First-principles data

| formula | symmetry | experimental value | theory | cell volume per atom [Å^3/atom] |
|---|---|---|---|---|
| ZrVGe2 | No. 164 | - | DFT-r2SCAN | 19 |
| La7Bi2Br6 | No. 225 | - | HSEsol | 32 |
| YBiIrSe5 | No. 26 | - | r2SCAN+rVV10 | 23 |
| SrCoPdP2 | No. 67 | - | DFT-r2SCAN | 18 |
| Ni2HfZrS6 | R3m | - | r2SCAN+rVV10 | 20 |
| Ir2SiO7 | C2/c | - | r2SCAN+rVV10 | 10 |
| ordered KTe0.5Se1.5 | No. 14 | - | r2SCAN+rVV10 | 33 |
| face-centered cubic tantalum | - | Ta (P-421m): volume = 18.41 Å³/atom (diffraction) | DFT-r2SCAN | 19 |
| Rh2Sn6Ge | P-3m1 | - | DFT-r2SCAN | 24 |
| Al7O2F17 | No. 9 | - | DFT-r2SCAN | 10 |
| In3NbS6 | R-3m | - | r2SCAN+rVV10 | 22 |
| ZrSe4 | No. 2 | - | r2SCAN+rVV10 | 25 |